crystal	space group	system	theory	result	measured
V3Se4	C2/m	spins alternating (010) planes	GGA-PBEsol	mass density 6.515 g/cc; average nearest-neighbour interatomic distance 2.455 Å	-
ordered W0.5Mo0.5N	Amm2	-	PET-OMAD-S (machine-learned potential)	Hill-averaged shear modulus GH 119.1 GPa; Young's modulus (Voigt–Reuss–Hill average) 320.2 GPa; highest phonon frequency at q = 0 for the cell used in the calculation 541.6 cm⁻¹; ΔE relative to the P-6m2 ordered structure (25% unlike pairs) 4.257 meV atom⁻¹; Poisson's ratio (Hill) 0.344; longitudinal acoustic velocity (polycrystalline average) 6.259 km s⁻¹	-
niobium metal	Fm-3m	-	vdW-DF-cx	calculated E_gap 0.00 eV	Nb (phase not stated): band gap 0 eV (a metal, no gap)
YAlN2	R-3m	-	GGA-PBE	lowest zone-center optical phonon frequency (negative if imaginary) 156.2 cm⁻¹	-
Sb2Te3	R-3m	+4.5% uniaxial strain along [11-20]	PBE+D3	V/N 33.4 A^3/atom	unstrained Sb2Te3 (R-3m): volume 31.97 Å³/atom (302 K, diffraction)
glaserite-type K3NaSe2O8	P-3m1	-	HSE06@PBE	calculated E_gap 5.98 eV	-
CdSc2SnO6	P-6m2	-	LDA	E_form -2.56 eV atom⁻¹	-
B1 potassium fluoride	-	(111) plane strained biaxially by +1.2%	PBEsol+D3(BJ)	strain energy 0.957 meV atom⁻¹; mean in-plane stress (negative in compression) 0.671 GPa	-
CaZnO2	P-4m2	+1.5% biaxial strain in the (001) plane	GGA-PBEsol	lattice strain Δd/d0 of the (001) planes -3.430 %	-
Fe3CoPt3Ni5	Pmmm	-	GGA-PBEsol	E_form -0.11 eV atom⁻¹	-
Al3PAs2	P3m1	(0001) in-plane biaxial strain of +1%, no out-of-plane cell relaxation	LDA	calculated minimum direct energy gap 1.883 eV	-
In2AlAs3	P-3m1	-	PET-OMAD-S (machine-learned potential)	Hill-averaged shear modulus GH 28.33 GPa; Young's modulus (Voigt–Reuss–Hill average) 74.75 GPa; single-crystal elastic constant C11 106.5 GPa; single-crystal elastic constant C12 42.68 GPa; single-crystal elastic constant C13 56.32 GPa; single-crystal elastic constant C33 97.36 GPa	-